First-principles data

Within PBEsol, ZrCu2SiO6 (R3) is found to have a maximum site-projected spin moment of 0.612 μB. Within PBE, HgMnSe2 (Cm) (+3% uniaxial strain along [001], other dimensions held) is found to have a maximum site-projected spin moment of 4.149 μB, an E_strain of 5.130 meV per atom and a longitudinal stress in uniaxial tension (+) or compression (−) of 1.972 GPa. Experimentally, LiFeS2O8 (P21/c) has an ordered moment of 4.33 μB (for Fe, 1.85 K, neutron powder diffraction). LiFeS2O8 (C2/m) was studied in mBJ, where its maximum site-projected spin moment equals 4.241 μB. NiLa2SrO5 (I4/mcm) was studied in r2SCAN, where its maximum site-projected spin moment equals 1.540 μB. Within B3LYP, hexagonal Gd2O3 (P-3m1) is found to have a maximum site-projected spin moment of 6.840 μB. Li4Cr3CoO8 (P2) was studied in PBE+U, where its maximum site-projected spin moment equals 2.920 μB. Experiment gives MnTe (P63/mmc) an ordered moment of 4.62 μB (for Mn, at 2 K, by neutron diffraction, on a single crystal). Within HSEsol, MnTe (P6_3/mmc) (-2% uniaxial strain along [11-20]) (remark: not the ground state) is found to have a maximum site-projected spin moment of 4.263 μB. Measurements on VCrO4 (Cmcm) find an ordered moment of 2.1 μB (powder, for Cr, 4.2 K, low-resolution neutron diffraction). VCrO4-III was studied in PW91, where its maximum site-projected spin moment equals 2.913 μB.